titanium orthosilicate (TiSiO$_{4}$) (space group Pmc2$_{1}$) / DFT-PBEsol / orientationally averaged effective hole mass (harmonic average): 2.796 m0 / modulus of rigidity (Hill average): 40.33 GPa / E$_{Hill}$: 81.74 GPa / VRH Poisson's ratio: 0.013 / v$_{L}$ (polycrystal): 5.391 km s⁻¹
GeSi5C5Sn (space group P3m1), at 20 GPa / DFT-r2SCAN / volume per atom: 11 Å^3/atom
Ba$_{2}$SmZrO$_{6}$ (space group C2/m) / DFT-HSE06 / theoretical band gap: 1.6 eV
strontium aluminate (SrAl$_{2}$O$_{4}$) (space group Fd$\bar{3}$m) / DFT-r2SCAN / heat of formation: -3.0 eV atom⁻¹ [measured: SrAl2O4 (P21): formation enthalpy = -2340.5 kJ/mol, or -3.4654 eV/atom (298 K)]
half-Heusler magnesium silver antimonide / PET-OMAD-S (machine-learned potential) / VRH Poisson's ratio: 0.387 / v$_{L}$ (polycrystal): 3.628 km s⁻¹ / polycrystalline transverse sound velocity: 1.558 km s⁻¹ / θ$_{D}$^el: 185.5 K [measured: MgAgSb (I-4c2): longitudinal speed of sound = 3.36 km/s, transverse speed of sound = 1.715 km/s]
Ba$_{2}$OsBiO$_{6}$ (space group R$\bar{3}$) / SevenNet-l3i5+D3(BJ) (machine-learned potential) (remark: not the ground state; without LO-TO splitting) / ω$_{max}$(Γ): 708 cm⁻¹
Ag$_{4}$CaSb$_{2}$ (space group R$\bar{3}$m) / r2SCAN+D3(BJ) / volume per atom: 22 Å^3/atom
Na3H2At (space group I4/mmm) / DFT-r2SCAN / heat of formation: -0.7 eV atom⁻¹
ordered GeS$_{0.25}$Se$_{0.75}$ (space group R$\bar{3}$m) / DFT-r2SCAN / volume per atom: 22 Å^3/atom
BiNO2F6 (space group Cmmm), at 3 GPa / PBEsol+D3(BJ) / lowest optical-branch frequency at the BZ center (negative for an imaginary mode): -67.71 cm⁻¹
K$_{2}$NaIrH$_{6}$ (space group Fm$\bar{3}$m), +1.6% biaxial strain in the (110) plane, other dimensions held / DFT-r2SCAN / static k value: 9
Ta$_{3}$Ir$_{6}$CuAu$_{2}$ (space group Immm) / MACE-MPA-0 (machine-learned potential) / volume per atom: 15 Å^3/atom
ordered Zn$_{0.75}$Hg$_{0.25}$Se (space group Amm2) / Stillinger-Weber (force field) / volume per atom: 26 Å^3/atom
In$_{2}$Ga$_{2}$Al$_{3}$P$_{7}$ (space group R3m) / DFT-PBEsol / bulk elastic modulus: 79 GPa
TiIrAgGa (space group F-43m) / DFT-PBEsol / volume per atom: 15 Å^3/atom
LuY$_{3}$Ag$_{2}$ (space group P4/mmm) / MACE-MPA-0 (machine-learned potential) / bulk elastic modulus: 45 GPa
In$_{2}$GaAl$_{2}$P$_{5}$ (space group R3m) / PET-MAD-S 1.6 (machine-learned potential) / lowest optical-branch frequency at the BZ center (negative for an imaginary mode): 44.06 cm⁻¹ / average lattice thermal conductivity at 300 K: 31.27 W/m-K / κ$_{L}$ (⊥ c, 300 K): 38.28 W/m-K / lattice thermal conductivity κ$_{L}$ along c at 300 K: 17.26 W/m-K / isotropic average of the lattice thermal conductivity tensor at 300 K in the absence of isotopic disorder: 31.59 W/m-K
CdNiSnSe4 (space group I-4) / DFT (LDA) (remark: not the ground state; doubtful: it includes the strain energy of another functional's geometry) / heat of formation: -0.2 eV atom⁻¹
Sc$_{2}$In$_{2}$BN$_{5}$ (space group R3m) / DFT-PBEsol / orientationally averaged effective hole mass (harmonic average): 0.780 m0
AlGa$_{11}$ (space group Cm) / DFT-r2SCAN (remark: doubtful: the cell and its end members may not have kept one structure) / alloy formation energy referenced to the R$\bar{3}$m phases of gallium and aluminum: -2.810 meV/atom
Ta$_{2}$V$_{2}$CN$_{3}$ (space group P3m1) / MACE-MPA-0 (machine-learned potential) / modulus of rigidity (Hill average): 93.66 GPa / E$_{Hill}$: 254.7 GPa / c$_{11}$: 511.9 GPa / c$_{12}$: 222.6 GPa / c$_{13}$: 179.6 GPa / c$_{33}$: 537.0 GPa
H$_{2}$AlCoO$_{4}$ (space group Cm) / DFT-r2SCAN (remark: doubtful: it includes the strain energy of another functional's geometry) / E$_{mix}$ (ref. HCoO$_{2}$ and HAlO$_{2}$, both Cmc21): 0.118 meV/atom
In$_{2}$Ga$_{5}$Sb$_{4}$As$_{3}$ (space group Cm) / DFT-r2SCAN / volume per atom: 28 Å^3/atom
YInS2 (space group R-3m) / DFT (LDA) / orientationally averaged effective hole mass (harmonic average): 0.255 m0
ordered ZnS$_{0.25}$Se$_{0.75}$ (space group Cm), -1.5% biaxial strain in the (001) plane / DFT-PBEsol / static k value: 10
In$_{2}$Sb$_{2}$S$_{3}$Se$_{3}$ (space group R3m), on the lattice of Bi2Sb2S3Se3 / HSE06+D3(BJ) (remark: without LO-TO splitting) / ω$_{max}$(Γ): 275 cm⁻¹
ordered Cd$_{0.5}$Hg$_{0.5}$Se (space group Cm), +1.5% biaxial strain in the (001) plane / DFT-PBEsol / elastic strain energy: 2.213 meV/atom / ⟨σ$_{∥}$⟩ (tension positive): 0.840 GPa
PdPtNi$_{2}$ (space group P4/mmm) / DFT-PBEsol / bulk elastic modulus: 230 GPa
Pb$_{3}$ZnSTe$_{2}$Se (space group Pm), +2.4% uniaxial strain along [001], other dimensions held / TASK / theoretical band gap: 1.8 eV
Al5AsSb4 (space group R3m) / PET-MAD-S 1.6 (machine-learned potential) / lowest optical-branch frequency at the BZ center (negative for an imaginary mode): 38.25 cm⁻¹ / average lattice thermal conductivity at 300 K: 31.04 W/m-K / κ$_{L}$ (⊥ c, 300 K): 34.10 W/m-K / isotropic average of the lattice thermal conductivity tensor at 300 K in the absence of isotopic disorder: 31.64 W/m-K
CsCu$_{2}$BiCl$_{6}$ (space group R$\bar{3}$) / DFT-PBEsol / volume per atom: 32 Å^3/atom
ordered Mg$_{0.4}$Cd$_{0.6}$S (space group R$\bar{3}$m), +1% biaxial strain in the (10-10) plane / DFT-HSE06 / theoretical direct gap E$_{g}$,dir: 2.364 eV